First-principles data

MgCdZn6O8 [Pm, monoclinic]; AM05; volume per atom: 12 Å^3/atom
brucite-type H2MnO2; LDA+U (remark: not the ground state); volume per atom: 8 Å^3/atom [lab value: volume 8.20 Å³/atom (300 K, diffraction)]
NaAg3Sb4Se7S [R3m, rhombohedral]; DFT-PBEsol; volume per atom: 23 Å^3/atom
CsAuO [I4/mmm, tetragonal]; PBE+D3(BJ); volume per atom: 27 Å^3/atom [lab value: volume 26.54 Å³/atom (diffraction)]
WV2MoO10 [P-4]; SevenNet-l3i5+D3(BJ) (machine-learned potential) (remark: doubtful: it relaxed to a cell whose proportions differ from the given one's by over 8%); volume per atom: 13 Å^3/atom
TaVO5 [P2/m, monoclinic]; PET-OMAD-S (machine-learned potential); volume per atom: 16 Å^3/atom [lab value: TaVO5 (Pnma): volume 16.19 Å³/atom (diffraction)]
W2CrMoO12 [Pmm2]; DFT-PBEsol; volume per atom: 14 Å^3/atom
Ge2Bi2Te5 [Cm]; PET-OMat-S (machine-learned potential); volume per atom: 34 Å^3/atom
ScTaGa2As2 [F222, orthorhombic]; PET-MAD-S 1.6 (machine-learned potential); volume per atom: 17 Å^3/atom
Sn3Si [P-4m2]; SevenNet-0 (machine-learned potential); volume per atom: 32 Å^3/atom
manganese disilicide [I4/mcm, tetragonal]; DFT-PBE; volume per atom: 13 Å^3/atom
B4Sb3As [P-43m, cubic]; DFT (LDA); volume per atom: 16 Å^3/atom
Bi2TeSe2 [C2/m]; PBE+D4; volume per atom: 30 Å^3/atom [lab value: Bi2TeSe2 (R-3m): volume 29.43 Å³/atom (diffraction)]
SbSn2 [P2, monoclinic]; PET-OMAD-S (machine-learned potential); volume per atom: 27 Å^3/atom
CdAsSe3 [R-3]; rVV10; volume per atom: 27 Å^3/atom
In9Ga3Se9TeS2 [P31m, trigonal]; PBE+D3(BJ); volume per atom: 28 Å^3/atom